DD-RSH-CAM run on LaAuSe2 (space group Pnnm, orthorhombic) finished: calculated energy gap = 2.6 eV
LDA run on Au7Ni (space group I4/mmm) finished: near-Fermi-level density of states (DOS, window half-width ≈ 0.2 eV) = 0.431 states/eV per atom
r2SCAN+rVV10 run on Nb2WVO8 (space group Cmmm, orthorhombic) (remark: not the ground state) finished: net magnetic moment μ = 0.2 μB/atom
PBEsol run on In3GaP2Sb2 (space group Pm) finished: near-Fermi-level density of states (DOS, window half-width ≈ 0.2 eV) = 0.103 states/eV per atom
DD-PBE0 run on K2Mg2SbBi (space group Pmma, orthorhombic) finished: calculated energy gap = 1.4 eV
OFR2 run on TiTaIrRu5 (space group Pmm2, orthorhombic), constrained to the TiTaIrCo5 lattice finished: near-Fermi-level density of states (DOS, window half-width ≈ 0.2 eV) = 0.912 states/eV per atom
r2SCAN+rVV10 run on PbTe (space group P63/mmc) finished: atomic volume = 35 Å^3/atom [lab value: PbTe (Fm-3m): volume 33.60 Å³/atom (diffraction)]
HSE06 run on Sr2CuN2O8 (space group C2/m) finished: net magnetic moment μ = 0.1 μB/atom
rVV10 run on C4H9NO4Se (space group Pc, monoclinic) finished: atomic volume = 10 Å^3/atom
PBEsol run on germanium(IV) oxide (space group Pnma, orthorhombic) finished: calculated direct band gap = 2.488 eV [lab value: GeO2 (rutile, P42/mnm): band gap 4.6 eV]
PET-OMat-S (machine-learned potential) run on ScNiTiSi2 (space group C2/m, monoclinic) (remark: without LO-TO splitting) finished: maximum zone-center phonon frequency (no LO-TO splitting) = 436 cm^-1
LDA run on Cu3Al2GaSe6 (space group C2, monoclinic) finished: hole effective mass (harmonic mean over directions) = 0.324 m0